NiAs2 (space group C2/c), (001) surface, 10.5 Å film
functional: PBE
remark: doubtful: it includes the strain energy of another functional's geometry
surface formation energy: 1.0 J/m^2

tetragonal ZnCr2O4 (space group I41/amd, tetragonal), F substituting for O, 1 in every 16 substituted
functional: PBE0
calculated largest gap near EF: 2.866 eV
calculated electronic gap between occupied and empty levels: 0.000 eV

rhombohedral ordered Na0.5Li0.5Ta0.5Nb0.5O3 (space group R3, rhombohedral)
functional: PBEsol
harmonic average of the effective mass of holes over crystal directions: 2.307 m0
modulus of rigidity (Hill average): 65.88 GPa
E_VRH: 164.0 GPa
C11: 200.1 GPa
C12: 47.88 GPa
C13: 62.99 GPa

tetragonal ordered Mg0.75Zn0.25O (space group P4/mmm, tetragonal)
functional: PBEsol
lattice parameter along the a axis: 2.991 Å
c-axis length: 8.447 Å
volumetric mass density: 4.445 g/cm3
mean distance to the closest neighbouring atom: 2.102 Å
smallest interatomic separation: 2.091 Å

(001) monoclinic MgTiO3 surface (space group C2/m, monoclinic), 12.7 Å thin film
functional: r2SCAN
mean distance to the closest neighbouring atom: 1.903 Å
geometric slab thickness excluding atomic radii: 10.58 Å
smallest interatomic separation: 1.754 Å

Ga3Al2InN6 (space group P31m)
functional: PBEsol
average volume per atom: 12 A^3/atom

(100) TlSe-type TlInS2 surface, 15.5 Å thin film
functional: HSE06@PBE
calculated electronic band gap: 1.6 eV
measured: bulk TlInS2 (layered, C2/c): band gap 2.28 eV (fundamental absorption edge)

FeAsS (space group P21/c)
functional: PBEsol
smallest interatomic separation: 2.159 Å

rhombohedral WMo6 (space group R-3, rhombohedral)
functional: SevenNet-0 (machine-learned potential)
C44: 34.40 GPa
Poisson's ratio from the Hill-averaged bulk and shear moduli: 0.479
longitudinal sound velocity vl (polycrystalline): 4.952 km/s
vt (polycrystal): 1.004 km/s
Debye temperature ΘD from the average sound velocity: 135.7 K

RuWO5 (space group Amm2)
functional: PBEsol
electronic density of states near the Fermi level (within about 0.2 eV): 0.245 states/eV per atom
modulus of rigidity (Hill average): 92.04 GPa
E_VRH: 242.1 GPa
Poisson's ratio from the Hill-averaged bulk and shear moduli: 0.315
longitudinal sound velocity vl (polycrystalline): 7.103 km/s
vt (polycrystal): 3.689 km/s

(100) orthorhombic MgSiN2 surface, 8.0 Å thin film
functional: PBE
ionisation energy: 4.8 eV

tetragonal TlGaSe2 (space group I4/mcm, tetragonal)
functional: r2SCAN
harmonic average of the effective mass of holes over crystal directions: 0.681 m0

hexagonal In2SbI (space group P63mc, hexagonal), 2D sheet, 1 ML
functional: LDA
remark: doubtful
electron affinity χ: 4.0 eV

(100) tetragonal LiCu3 surface (space group I4/mmm, tetragonal), 7.3 Å thin film
functional: PBEsol+D3(BJ)
WF: 3.9 eV

orthorhombic BeHgZn2Se2Te2 (space group Pmm2, orthorhombic)
functional: PBE
conduction-band effective mass: 0.08 m0

(100) tetragonal Si3GeSn2 surface (space group I-4m2, tetragonal), film thickness: 8.3 Å, termination: H
functional: PBEsol
electron affinity χ: 3.7 eV

orthorhombic ordered Ga0.5Al0.5As (space group Pmc21, orthorhombic), neutral vacancy on the Al sublattice, 32-atom host supercell
functional: PBE
average nearest-neighbor outward relaxation at the defect site: -0.238 Å
largest displacement of a host atom: 0.259 Å

(100) ThCr2Si2-type BaPd2As2 surface, 8.9 Å thin film
functional: LDA
electronic density of states near the Fermi level (within about 0.2 eV): 0.394 states/eV per atom

Ge2Sb2Te5 (space group P-1), (100) surface, 10.2 Å film
functional: HSE06
ionisation energy: 4.8 eV

(100) orthorhombic In2GaAs3 surface (space group Imm2, orthorhombic), 8.4 Å thin film
functional: AM05
electron affinity χ: 3.7 eV

GaAl4As5 (space group R3m), (11-20) surface, 6.1 Å film
functional: PBE
calculated Eg (direct): 0.425 eV

C54 TiSi2 (space group Fddd), (001) surface, 10.6 Å film
functional: BLYP
electronic density of states near the Fermi level (within about 0.2 eV): 0.588 states/eV per atom

IrPt4 (space group I4/m), (001) surface, 7.9 Å film
functional: PBE
WF: 5.6 eV

NbAl12 (space group Im-3), Zn substituting for Al, 1 in 24
functional: TPSS
remark: doubtful: it includes the strain energy of another functional's geometry
energy of substitution: 0.4 eV